First-principles data

HSE06 hybrid DFT run on Sb3GaSe3STe2, sheet finished: computed band gap = 0.70 eV
HSE06 hybrid DFT run on Cl8HfZr (space group #2) finished: computed band gap = 4.90 eV
GGA-PBEsol run on Al3Cu(111) slab (space group #221), slab thickness = 6.7 Å finished: computed band gap = 0.00 eV
HSE06@PBE run on HfO6Sr2Zr(001) slab (space group #14), slab thickness = 5.9 Å finished: computed band gap = 4.65 eV
r2SCAN meta-GGA run on vacancy-ordered double perovskite Cs2PtBr6 (space group Fm-3m), (110) surface, 15.0 Å film finished: computed band gap = 1.56 eV [experiment: bulk Cs2PtBr6 (Fm-3m): optical gap = 1.88 eV (powder)]
GW (G0W0 from PBE) run on AlSb (aluminum antimonide) finished: computed band gap = 1.64 eV [experiment: band gap = 1.63 eV (300 K, bulk)]
GGA-PBE run on MoNb(100) slab (space group #10), slab thickness = 9.3 Å finished: computed band gap = 0.00 eV
DFT-LDA run on Ba2Hg3Sr (space group #164) finished: computed band gap = 0.00 eV
r2SCAN meta-GGA run on ISbTe2(001) slab (space group #51), slab thickness = 5.7 Å finished: computed band gap = 0.00 eV
HSE06 hybrid DFT run on AlBN2(11-20) slab (space group #156), slab thickness = 5.7 Å finished: computed band gap = 3.44 eV
HSE06 hybrid DFT run on Sb2Te3 (space group R-3m), sheet, 3 layers finished: computed band gap = 0.43 eV [experiment: bulk Sb2Te3 (R-3m): band gap = 0.3 eV (300 K)]
mBJ run on Mg3O2S2Zn (space group #65) finished: computed band gap = 3.68 eV
HSEsol run on Se4TeZn5 (space group #119) finished: computed band gap = 2.02 eV
PW91 run on spinel ZnFe2O4 (space group Fd-3m) (remark: not the ground state) finished: computed band gap = 0.00 eV [experiment: band gap = 1.9 eV (spinel)]
HSE03 run on Ga3InN4 (space group #1) finished: computed band gap = 1.96 eV [experiment: Ga3InN4 (alloy, P63mc): band gap = 2.55 eV (film, 105 nm, 295 K, optical transmission)]
GGA-PBEsol run on S3SeSn2 (space group #166) finished: computed band gap = 0.62 eV